First-principles data

Calculations on B2 MnNi (ε = +4.5% along [111], all other strain components zero) with r2SCAN+rVV10 yield an average DOS within approximately ±0.2 eV of the Fermi level of 0.508 states/eV per atom, an avg. Fermi velocity v_F of 4.341 10⁵ m/s, an electron spin polarization in an energy window around E_F of -36.87 %, a max. atomic spin moment m_s of 3.909 μ_B, a strain energy of 22.94 meV atom⁻¹ and an applied uniaxial stress (σ > 0 for tension) of 12.47 GPa.
Calculations on Si2GeC [Cm, No. 8] with DFT-PBEsol yield a formation energy of 0.30 eV per atom.
Calculations on NbW3Ti2C3 [P3m1] (on the lattice of NbW3Mo2C3) with WC yield an average DOS within approximately ±0.2 eV of the Fermi level of 0.428 states/eV per atom.
With HSEsol, we obtain for Cu2SiS2Te [Imm2, No. 44] a computed band gap E_g of 1.53 eV.
Calculations on BaAg2ZnSn [Imm2] with DFT-r2SCAN yield a formation energy of -0.32 eV per atom.
Calculations on Rb2CrCl4 [I4/mmm] with DFT-PBEsol yield a magnetic moment of 0.57 μ_B/atom.
Calculations on Ca3SeC3 [P-6m2, No. 187] (ε = -2.25% along [0001], all other strain components zero) with DFT-HSE06 (remark: without LO-TO splitting) yield a highest-frequency Γ mode without LO–TO splitting of 1776 cm⁻¹.
With DFT (LDA), we obtain for AgNCO [Cmcm, No. 63] ((100)-plane biaxial strain: +2%) (remark: doubtful: it relaxed to a cell whose proportions differ from the given one's by over 8%) a lowest ω_opt(Γ) (< 0 if imaginary) of 23.54 cm⁻¹.
Calculations on rock-salt MgSe [Fm-3m, No. 225] (uniaxial strain ε = -3% along [111]) with PET-OMat-S (machine-learned potential) yield a strain energy of 6.146 meV atom⁻¹ and an applied uniaxial stress (σ > 0 for tension) of -3.071 GPa.
Calculations on ZnGeAs2 [Pna21] with DFT-r2SCAN yield an atomic volume of 22.5 Å^3/atom. In experiments on ZnGeAs2 (I-42d), the volume is 22.40 Å³/atom (diffraction).
Calculations on Zn5S4Te [I-4m2, No. 119] with Stillinger-Weber (force field) (remark: without LO-TO splitting) yield a highest-frequency Γ mode without LO–TO splitting of 457 cm⁻¹.
With DFT-r2SCAN, we obtain for MAX-phase GaNb2C ((0001)-plane biaxial strain: +0.75%) a lowest ω_opt(Γ) (< 0 if imaginary) of 83.32 cm⁻¹.
With r2SCAN+D3(BJ), we obtain for H3OI [R3m, No. 160] (using the H3OBr cell parameters) a lowest ω_opt(Γ) (< 0 if imaginary) of 196.9 cm⁻¹.
With DFT-PBEsol, we obtain for Ag5YSb [P4/mmm, No. 123] a mass density of 8.466 g/cm^3, a mean nearest-neighbour (NN) spacing of 2.879 Å, a lattice constant a of 4.364 Å, a unit cell dimension c of 7.724 Å and a d_avg (Ag site to first-shell neighbours) of 3.050 Å.
With WC, we obtain for MnCo2Sb [Fm-3m, No. 225] (using the Co2MnGa cell parameters) a magnetic moment of 1.33 μ_B/atom.
Calculations on Ti2N [R-3m, No. 166] (using the Mo2N cell parameters) with SOGGA yield a ρλ perpendicular to the c-axis of 9.017 10⁻¹⁶ Ω m² and a ρλ product along [001] of 7.369 10⁻¹⁶ Ω m².
With DFT-PBEsol, we obtain for K2I3Cl [P-1, No. 2] a mass density of 3.140 g/cm^3, a mean nearest-neighbour (NN) spacing of 2.977 Å, a lattice constant a of 6.916 Å, a b lattice parameter of 6.974 Å, a unit cell dimension c of 11.32 Å and an average Cl nearest-neighbor distance of 2.588 Å.
Calculations on Zn6CuHf [P4/mmm, No. 123] with DFT-HSE06 yield an incompressibility of 97 GPa.
With PBEsol on HSE06 bands+SOC, we obtain for AlGaN2 [P-4m2, No. 115] ((001)-plane biaxial strain: +0.8%) a 300 K electron mobility averaged over x, y and z of 1210 cm2/V·s, an electron mobility (strain-plane average, 300 K) of 1210 cm2/V·s and a 300 K electron mobility, perpendicular to the plane of strain of 1210 cm2/V·s. Measurements on Al0.5Ga0.5N (alloy, P63mc) find an electron mobility of 33.6 cm²/(V s) (film, doped, 1.4e+18 carriers per cm³, 295 K, Hall mobility, van der Pauw Hall effect).
With DFT (LDA), we obtain for BaTiF6 [Fm-3m] a Poisson's ratio (Voigt–Reuss–Hill average) of 0.371.
Calculations on CdBa2H6 [Fm-3m, No. 225] with vdW-DF3-opt2 (remark: without LO-TO splitting) yield a highest-frequency Γ mode without LO–TO splitting of 1190 cm⁻¹.
Calculations on Zn2NaKP2 [P-3m1, No. 164] with DFT-PBEsol yield a Debye temperature Θ_D from the average sound velocity of 359.9 K.
Calculations on L21 SnCo2Hf with DFT-HSE06 yield an atomic volume of 15.3 Å^3/atom. In experiments on it, the volume is 15.03 Å³/atom (diffraction).
Calculations on Ti3Si5 [P-62m, No. 189] (using the Sc3Si5 cell parameters) with MS0 yield an average DOS within approximately ±0.2 eV of the Fermi level of 0.733 states/eV per atom.
With optB86b-vdW, we obtain for Cu2PtLiTi8 [C2/m, No. 12] a computed band gap E_g of 0.00 eV.
With DFT-PBEsol, we obtain for FeTiO3 [Amm2, No. 38] a lattice constant a of 2.975 Å, a b lattice parameter of 3.829 Å, a unit cell dimension c of 9.993 Å, a mass density of 4.426 g/cm^3 and a mean nearest-neighbour (NN) spacing of 1.923 Å. In the lab, FeTiO3 (ilmenite, R-3) shows a density of 4.7 g/cm³ (from specific gravity).
With DFT-r2SCAN, we obtain for chalcopyrite BeSiN2 (at 10 GPa) a lattice constant a of 3.997 Å, a unit cell dimension c of 8.028 Å, a mass density of 3.372 g/cm^3, a mean nearest-neighbour (NN) spacing of 1.729 Å, a shortest Si–neighbor distance in the first coordination shell of 1.725 Å and a maximum first-shell bond length around silicon of 1.725 Å. When BeSiN2 (wurtzite, P63mc) at ambient pressure is measured, the density is 3.12 g/cm³ (pycnometric).
With MACE-MPA-0 (machine-learned potential), we obtain for AuRhWV [Pmmm, No. 47] a lowest ω_opt(Γ) (< 0 if imaginary) of 54.00 cm⁻¹.
Calculations on RuNbGe [P-6m2, No. 187] with WC yield a computed band gap E_g of 0.00 eV.
Calculations on Nb2Ta2Hf [C2/m, No. 12] with DFT-r2SCAN yield an average DOS within approximately ±0.2 eV of the Fermi level of 1.332 states/eV per atom.
With DFT-PBEsol, we obtain for Ca2VO3 [Immm] (remark: doubtful) a hole conductivity effective mass (directional harmonic mean) of 3.474 m_0.
With DFT-r2SCAN, we obtain for CrTiNa2S4 [P2/m, No. 10] a d_avg (S site to first-shell neighbours) of 2.590 Å.